DFT results

When Rb3K3Hg3Te2Se in Imm2 (at 1 GPa) is calculated with PBEsol+D3, the calculated lowest direct bandgap is 1.796 eV. We ran PBEsol+D3(BJ) on ZnSe in R3m and found that its calculated lowest direct bandgap is 1.122 eV. In the lab, ZnSe (F-43m) shows a band gap of 2.71 eV (298 K). When Ca3STe2 in P-3m1 (on the lattice of Sr3STe2) is calculated with evGW0@r²SCAN, the calculated lowest direct bandgap is 3.573 eV. We ran r²SCAN0 on Cd4 S1 Te4 Zn1 in R3m ((11-20)-plane biaxial strain: -1%) and found that its calculated lowest direct bandgap is 2.074 eV, its energy difference ΔE with respect to the unstrained lattice is 1.579 meV atom⁻¹ and its half-trace of the in-plane stress tensor (compression negative) is -0.803 GPa. We ran r2SCAN on K1 Nb3 O10 Sr2 in P4/mmm and found that its calculated lowest direct bandgap is 2.374 eV. We ran DD-RSH-CAM on wurtzite ZnTe and found that its calculated lowest direct bandgap is 2.480 eV. When ZnTe (P63mc) is measured, the band gap is 2.3 eV (nanostructure, micro-photoluminescence of single nanowires at room temperature). We ran HSE06 on Ba1 Hg1 O2 in P63/mmc and found that its calculated lowest direct bandgap is 4.026 eV. We ran DD-RSH-CAM+SOC on zircon LuVO4 (under uniaxial strain of +2% in the [110] direction) and found that its calculated lowest direct bandgap is 6.086 eV. As measured, unstrained LuVO4 (I41/amd) has a band gap of 3.76 eV (optical absorption). When Pt2 S1 Se5 Zr1 in Cm is calculated with HISS, the calculated lowest direct bandgap is 1.657 eV. When Hf1 In1 Ir1 Mg1 in F-43m is calculated with DD-r²SCANH, the calculated lowest direct bandgap is 1.724 eV. We ran GW (G0W0 from HSE06) on O5 Sb1 V1 in P4/nmm and found that its calculated lowest direct bandgap is 4.645 eV. We ran mBEEF on half-Heusler TiPtGe ((001)-plane biaxial strain: +1.6%) and found that its calculated lowest direct bandgap is 1.857 eV. When Ba1 S4 Sc4 Se4 Sr1 in C222 (under an applied pressure of 4 GPa) is calculated with BEEF-vdW, the calculated lowest direct bandgap is 2.208 eV. When HfRuAl2 in F-43m (on the lattice of TiRuAl2) is calculated with MN12-SX, the calculated lowest direct bandgap is 0.721 eV. We ran sX-LDA on Cd1 Mg2 S4 Zn1 in R3m and found that its calculated lowest direct bandgap is 2.078 eV. We ran HSE06 on O6 Si2 Sn1 in Ima2 and found that its calculated lowest direct bandgap is 5.322 eV. When Ba2 I2 Mg1 Se2 in I4/mmm (keeping the Ba2MgS2I2 lattice) is calculated with LDA, the calculated lowest direct bandgap is 2.024 eV. We ran HSE06 on B2 Ga1 In1 N4 in I-42m (under uniaxial strain of -1.6% in the [001] direction) and found that its calculated lowest direct bandgap is 3.431 eV. We ran r²SCAN0 on Al3 In1 P2 Sb2 in R3m ((0001)-plane biaxial strain: +1%) and found that its calculated lowest direct bandgap is 2.044 eV. When Mg2 S3 Te1 Zn2 in P3m1 (keeping the Cd2Zn2S3Te lattice) is calculated with HSE06, the calculated lowest direct bandgap is 1.038 eV. We ran PBEsol on zincblende CdSe (under uniaxial strain of +1.5% in the [110] direction) and found that its calculated lowest direct bandgap is 0.435 eV. In experiments on unstrained CdSe (zincblende, F-43m), the band gap is 1.67 eV. When zinc-blende SiGe in F-43m (+1.2% biaxial strain in the (111) plane) is calculated with mBJ, the calculated lowest direct bandgap is 2.093 eV. We ran M06-SX on Al2 As4 Ga3 Sb1 in Imm2 and found that its calculated lowest direct bandgap is 1.412 eV. When Ca3In2O6 in I4/mmm is calculated with DD-RSH-CAM, the calculated lowest direct bandgap is 4.713 eV.